MgSiS$_{3}$ in Cc, No. 9 by PBEsol -> G$_{VRH}$ 14.13 GPa, modulus of elasticity (Hill average) 36.05 GPa, highest zone-center phonon frequency of the computed cell 613.1 cm-1, ν (Hill average) 0.275, longitudinal sound speed in the polycrystalline material 4.525 km/s, speed of sound (shear waves, polycrystal) 2.519 km/s
Ga$_{2}$Al$_{2}$P$_{2}$AsSb in Cm, No. 8, 4 + 4 superlattice by PET-OMAD-S (machine-learned potential) -> E$_{f}$ -0.32 eV/atom
CdI2, sheet, two layers, parallel, I over Cd by LDA -> calculated bandgap energy 2.14 eV
HfSeTe, sheet by PBE -> electronic DOS in a window of about ±0.2 eV centered on the Fermi energy 0.220 states/eV per atom
InSe, sheet, two layers, turned 180°, Se over a hollow by PBE+D3(BJ) -> a-axis lattice constant 4.021 Å, average nearest-neighbor distance ⟨d$_{NN}$⟩ 2.656 Å, thickness between the outermost atoms 13.63 Å, spacing d between monolayer centers in the bilayer 8.254 Å
Ni$_{2}$SeS in R3m, No. 160, 1 + 1 superlattice by PBEsol -> calculated bandgap energy 0.00 eV
Bi$_{2}$SeTe$_{2}$, two-dimensional crystal by HSE06@PBE (remark: doubtful) -> ionization potential (IP) 6.14 eV
WTiC in P3m1, No. 156 by PBEsol -> electronic DOS in a window of about ±0.4 eV centered on the Fermi energy 0.454 states/eV per atom
WSSe, two-dimensional crystal, two layers, turned 180°, Se over S by PBE+D3(BJ) -> binding energy per unit area between the two layers 0.379 J m⁻²
ε-HfH$_{2}$ by PBEsol -> ρ 11.84 g/cm³, average nearest-neighbor distance ⟨d$_{NN}$⟩ 2.028 Å, a-axis lattice constant 3.463 Å, unit cell dimension c 4.220 Å, average nearest-neighbor distance around Hf (CN = 8) 2.028 Å [observed: density 11.4 g/cm³ (tetragonal, 298 K), a = 3.478, c = 4.361 Å (diffraction)]
Zn$_{2}$MgCdSe$_{2}$S$_{2}$ in P$\bar{4}$2m, No. 111, 2 + 2 superlattice by vdW-DF -> hole effective mass (harmonic mean over directions) 0.408 m_e
ScInSTe$_{2}$, two-dimensional crystal, two layers, parallel, S over In by HSEsol -> calculated bandgap energy 0.60 eV
WMoO$_{6}$ in P2$_{1}$/m, No. 11, 2 + 2 superlattice by PBEsol -> calculated bandgap energy 0.15 eV
Al$_{2}$SeS, two-dimensional crystal, two layers, parallel, Se over Al by BLYP+D3 (remark: doubtful) -> ionization potential (IP) 5.39 eV
GaInNAs in P3m1 by PET-OMat-S (machine-learned potential) -> average volume per atom 19.5 Å3/atom
ZrSnS3Te in P21, 4 + 4 superlattice by PET-OMAD-S (machine-learned potential) -> bulk modulus B$_{0}$ 10 GPa